Simulation summary

Compound; Symmetry; System; Method; Remark; Result; experimental value
simple cubic Bi; Pm-3m; at 0.5 GPa; WC; -; atomic volume 33 A^3/atom; Bi (R-3m) at ambient pressure: volume 34.99 Å³/atom (4 K, diffraction)
ordered In0.6Ga0.4N; C2/m; -; DFT-PBEsol; doubtful: the gap is so narrow that the bands may be inverted; average electron effective mass 0.22 m_0; -
ordered InTe0.6S0.4; I4/mmm; [100] axis strained uniaxially by -3%; DFT-PBEsol; -; "cell parameter along the c axis 29.83 Å; theoretical density 6.438 g/cm^3; ⟨dNN⟩ 2.846 Å; shortest In–neighbor distance in the first coordination shell 2.653 Å; average Poisson strain 1.098 %"; -
Cu2NiF6; P42/mnm; -; PBE+U; -; atomic volume 12 A^3/atom; -
Au3Cu3Sn2; P-6m2; -; DFT-PBE; -; enthalpy of formation 0.0 eV/atom; -
zinc-blende magnesium sulfide; -; -; DFT-PBEsol; -; enthalpy of formation -1.4 eV/atom; MgS (Fm-3m): formation enthalpy -351.6 kJ/mol (298 K)
Hf7NbC4; R3m; -; DFT-PBE; -; density of states within about 0.4 eV of the Fermi energy 0.434 states/eV per atom; -
ordered InP0.8Sb0.2; I-4m2; [100] axis strained uniaxially by -2%; DFT-PBEsol; -; calculated E_gap 0.0 eV; -
36R-zinc sulphide; -; -; DFT-r2SCAN; -; calculated E_gap 2.7 eV; ZnS (β, F-43m): band gap 3.54 eV (300 K)
ScInSi2O7; C2; -; DFT-PBEsol; -; atomic volume 12 A^3/atom; -
TaMoCSi; R3m; (0001) biaxial strain, ε = +1.6%; DFT-r2SCAN; -; ε⊥ (normal to the (0001) plane) -2.104 %; -
Nb2CN; R-3m; +1.6% uniaxial strain along [0001], other dimensions held; PET-MAD-S 1.6 (machine-learned potential); -; "E_strain 3.772 meV/atom; uniaxial stress (+ tensile, − compressive) 6.661 GPa"; -
titanium dioxide (TiO2); Pnma; (010) biaxial strain, ε = +1.5%; DFT-PBEsol; -; atomic volume 17 A^3/atom; unstrained TiO2 (P42/mnm): volume 10.41 Å³/atom (diffraction)
2H-silicon carbide; P63mc; (0001) biaxial strain, ε = -0.5%; DFT-PBE; -; total (electronic + ionic) dielectric constant 11; unstrained SiC (6H, P63mc): static permittivity 10 (300 K)
Li2MgSn; Fm-3m; -; DFT-PBEsol; -; enthalpy of formation -0.4 eV/atom; -
Nb2CGe; P63/mmc; same cell size and shape as Nb2CSn; DFT-r2SCAN; without LO-TO splitting; maximum zone-center phonon frequency (no LO-TO splitting) 573 1/cm; -
Co4InBi; P-6m2; -; DFT-PBEsol; -; "density of states within about 0.2 eV of the Fermi energy 1.726 states/eV per atom; electron spin polarization in an energy window around EF -61.29 %; largest local magnetic moment (spin contribution) 1.296 μ_B"; -
Sr2ZrRuO6; P4/mmm; at 2 gigapascals; DFT-PBE; -; "unit cell dimension a 4.064 Å; cell parameter along the c axis 8.102 Å; theoretical density 5.752 g/cm^3; ⟨dNN⟩ 2.168 Å; shortest Zr–neighbor distance in the first coordination shell 2.032 Å; d_max from Zr to its first coordination shell 2.083 Å"; -
PdAg2Sn; Fm-3m; -; DFT-PBEsol; -; "theoretical density 10.56 g/cm^3; ⟨dNN⟩ 2.823 Å; unit cell dimension a 6.520 Å; avg. NN distance at the Ag site (8 neighbors) 2.823 Å"; -
ZrP2; Pnma; -; DFT-PBE; -; atomic volume 17 A^3/atom; volume 16.69 Å³/atom (diffraction)
CdHgSSe; R3m; -; Stillinger-Weber (force field); -; atomic volume 26 A^3/atom; -
LiEuGdTe3; Pnma; -; PBE+U; -; enthalpy of formation -1.6 eV/atom; -
In2FeF4; I4/mmm; -; DFT-r2SCAN; -; enthalpy of formation -1.9 eV/atom; -
Ag6AlBi; Pmm2; -; PBE+D3(BJ); -; density of states within about 0.2 eV of the Fermi energy 0.289 states/eV per atom; -